DFT results

Task: estimate the GGA-PBEsol result for AgInAl5 in P4/mmm, No. 123.
Answer: E_f 0.1 eV/atom

Q: What does GGA-PBEsol give for HfTaAl in P63/mmc?
A: The E_f is -0.2 eV/atom.

Q: What does r²SCAN give for PuPt in Cmcm, No. 63?
A: The E_f is -1.1 eV/atom.

Task: estimate the PET-OMat-S (machine-learned potential) result for V5Pd7 in C2/m.
Answer: E_f -0.2 eV/atom

Q: What does TM give for Hf3SnSe7Te in P3m1, No. 156 (remark: doubtful: it includes the strain energy of another functional's geometry)?
A: The E_f is -1.1 eV/atom.

Task: estimate the r2SCAN+D3(BJ) result for C2CuN2Se2 in C2/m, No. 12.
Answer: E_f 0.4 eV/atom

Task: estimate the rev-vdW-DF2 result for SnMo2S5Te in P3m1, No. 156.
Answer: E_f -0.5 eV/atom

Task: estimate the GGA-PBEsol result for KBe2BO3F2 in R32, No. 155 (started as C2).
Answer: E_f -2.9 eV/atom

Task: estimate the r2SCAN+D3(BJ) result for C12H14N4O6Zn in P-1, No. 2.
Answer: E_f -0.5 eV/atom

Q: What does LDA give for ZrNb5Ir2 in P-4m2, No. 115 (remark: doubtful: it includes the strain energy of another functional's geometry)?
A: The E_f is -0.4 eV/atom.

Q: What does GGA-PBEsol give for NaLa2TlS4 in P2/m?
A: The E_f is -1.7 eV/atom.

Task: estimate the r²SCAN result for IrAl in P213.
Answer: E_f -0.9 eV/atom
In experiments on IrAl (Pm-3m), the formation enthalpy is -185.5 kJ/mol (powder, direct synthesis calorimetry).

Task: estimate the HSE06+D3(BJ) result for monoclinic NbTe2 (remark: doubtful: it includes the strain energy of another functional's geometry).
Answer: E_f -0.5 eV/atom

Q: What does SCAN give for NiZrO3 in R-3, No. 148 (remark: doubtful: it includes the strain energy of another functional's geometry)?
A: The E_f is -2.7 eV/atom.

Task: estimate the rVV10 result for C12H16ZnN2S8 in C2/m, No. 12.
Answer: E_f -0.1 eV/atom

Task: estimate the GGA-PBEsol result for K3NbSe2Te2 in Fmm2, No. 42.
Answer: E_f -0.9 eV/atom

Q: What does r²SCAN give for UO2Cl2 in R-3m, No. 166 (remark: doubtful: it includes the strain energy of another functional's geometry)?
A: The E_f is -2.5 eV/atom.
When UO2Cl2 (Pnma) is measured, the formation enthalpy is -1243.9 kJ/mol (298.15 K).

Task: estimate the PBEsol+D3(BJ) result for SrAuZn2Ga in I4mm.
Answer: E_f -0.4 eV/atom

Q: What does LDA give for Hf4AuHgC2 in P-6m2, No. 187 (remark: doubtful: it includes the strain energy of another functional's geometry)?
A: The E_f is -0.7 eV/atom.

Task: estimate the GGA-PBEsol result for Hf3Ga2 in P4/mbm.
Answer: E_f -0.5 eV/atom

Task: estimate the PET-OMAD-S (machine-learned potential) result for Pb3SSe2 in C2/c, No. 15.
Answer: E_f -0.5 eV/atom

Q: What does r²SCAN give for KMg4Bi3 in R-3m?
A: The E_f is -0.4 eV/atom.

Q: What does PET-MAD-S 1.6 (machine-learned potential) give for ordered InP0.6Sb0.4 in Imm2, No. 44?
A: The E_f is -0.3 eV/atom.

Q: What does LDA give for Ca2Pd3AgGa4 in P-4m2 (remark: doubtful: it includes the strain energy of another functional's geometry)?
A: The E_f is -0.6 eV/atom.

Q: What does GGA-PBEsol give for K3MgZn2As3O12 in C2, No. 5?
A: The E_f is -1.7 eV/atom.

Task: estimate the PET-OMat-S (machine-learned potential) result for CoNi3 in P4/nmm, No. 129.
Answer: E_f 0.0 eV/atom

Task: estimate the PET-OMat-S (machine-learned potential) result for Mg2Y2Pt3 in R-3m, No. 166.
Answer: E_f -1.0 eV/atom

Q: What does GGA-PBEsol give for PtAlIn in P4/nmm, No. 129?
A: The E_f is -0.7 eV/atom.

Q: What does WC give for Sc3Sb2Bi in P63/mmc (remark: doubtful: it includes the strain energy of another functional's geometry)?
A: The E_f is -0.9 eV/atom.

Task: estimate the r²SCAN result for Ta5Sb in P-62m, No. 189.
Answer: E_f 0.2 eV/atom

Q: What does GGA-PBEsol give for Pd5AuAgIn5 in Cm?
A: The E_f is -0.4 eV/atom.

Task: estimate the HSE06 result for ordered Mg0.5Zn0.5Se0.75Te0.25 in C2, No. 5 (remark: doubtful: it includes the strain energy of another functional's geometry).
Answer: E_f -1.0 eV/atom